Computed values

cubic CsCdCl3 [Pm-3m] by vdW-DF-C09 → volume 28.4 Å^3/atom; vs experimental value: volume 28.12 Å³/atom (diffraction)
Ti₄C₃N [R3̄m, rhombohedral] by MACE-MPA-0 (machine-learned potential) → volume 10.0 Å^3/atom
Cd₃F₂Br₂Cl₂ [Fmmm, orthorhombic], -1% uniaxial strain along [010] by PET-OMAD-S+D3(BJ) (machine-learned potential) → volume 27.3 Å^3/atom
MoCrB₄ [P6/mmm, hexagonal], +0.75% uniaxial strain along [1-100] by GGA-PBE → volume 8.3 Å^3/atom
anatase-type tin dioxide [I4₁/amd, tetragonal] by PET-OMAD-S (machine-learned potential) → volume 13.7 Å^3/atom; vs experimental value: SnO2 (P42/mnm): volume 11.91 Å³/atom (diffraction)
Sc₄IrPtGa₂ [R3̄m, rhombohedral], +1.6% biaxial strain in the (0001) plane by PET-OMat-S (machine-learned potential) → volume 18.6 Å^3/atom
MgCu₂Se₂ [P4̄m2, tetragonal], +1% uniaxial strain along [100] by PET-MAD-S 1.6 (machine-learned potential) → volume 19.6 Å^3/atom
SiCN₂H₅BrCl₂ [Pmm2, orthorhombic], at 1.5 GPa by rev-vdW-DF2 → volume 14.0 Å^3/atom
CoNi₃Al₈ [P4/mmm, tetragonal] by DFT-LDA → volume 14.5 Å^3/atom
ordered ScGa₀.₅Al₀.₅S₃ [Cm, monoclinic] by DFT-LDA → volume 19.1 Å^3/atom
Mn6AgZnN2 [P4/mmm] by SevenNet-0 (machine-learned potential) → volume 12.0 Å^3/atom
Al₆P₅As [P3m1, trigonal], +1% biaxial strain in the (0001) plane by GFN1-xTB (tight binding) → volume 21.8 Å^3/atom